* SnAg4In3 (P-6m2): PET-OMat-S (machine-learned potential) (remark: without LO-TO splitting) top optical phonon 136 cm-1
* HfZr2Zn3 (P4/mmm): GGA-PBEsol (remark: doubtful) phonon-limited resistivity at 300 K 30 μΩ cm
* CaTiGa (P4/nmm): r²SCAN volume 23 Å³/atom
* Fe2Ni3Ag (P4/mmm): rev-vdW-DF2 net moment 1.1 μB/atom
* HgPdAu6 (I4/mmm): r²SCAN density 17.62 g/cm³, mean distance to the nearest neighbour 2.899 Å, lattice constant a 4.099 Å, lattice constant c 16.70 Å, mean distance from the Hg site to its 12 nearest neighbours 2.917 Å
* Ga3AlPBiAs2 (Pm): r2SCAN+rVV10 (remark: doubtful: the gap is so narrow that the bands may be crossed or inverted) calculated band gap 0.1 eV
* ordered Al0.25In0.75P (P-43m), [111] axis strained by -3%, remaining dimensions unchanged: GLLB-SC calculated band gap 2.3 eV; vs lab value: Al0.25In0.75P (alloy, P63mc): band gap 2.05 eV (nanostructure, 300 K, cathodoluminescence)
* BaIrGe (P4/nmm), ε_biax = +3% in the (001) plane, all other strains zero: GGA-PBEsol mean distance to the nearest neighbour 2.786 Å, shortest distance from Ge to its first shell of neighbours 2.502 Å, longest distance from Ge to its first shell of neighbours 2.502 Å
* Al7P4Sb3 (R3): r²SCAN lattice constant a 10.78 Å, lattice constant c 9.990 Å, density 3.359 g/cm³, mean distance to the nearest neighbour 2.441 Å, mean distance from Sb to its 4 nearest neighbours 2.638 Å
* Sr2HfSe4 (Pbam): GGA-PBEsol hole mass (harmonic mean over directions) 0.423 m_e, shear modulus (Hill average) 25.62 GPa, Young's modulus (Hill average) 65.21 GPa, Poisson's ratio (Hill average) 0.273, longitudinal speed of sound in a polycrystal 3.753 km/s
* Sn2BiSbSe5 (Cm): GGA-PBEsol volume 28 Å³/atom
* Ruddlesden-Popper distrontium titanate, biaxially strained by +1% in the (110) plane: r²SCAN calculated smallest direct gap 2.608 eV
* AlB4N3P2 (Cm): GGA-PBEsol lowest optical phonon at the zone centre (negative if imaginary) 101.0 cm⁻¹
* Hf2S3Se (Pm), -2.25% biaxial strain in the (100) plane, other dimensions held: rVV10 (remark: without LO-TO splitting) top optical phonon 322 cm-1
* Ca6Se3TeS2 (C2/m): MACE-MPA-0 (machine-learned potential) energy of formation -2.0 eV/atom
* Ti4Pt3NiGe4 (R3m): r²SCAN calculated smallest direct gap 1.343 eV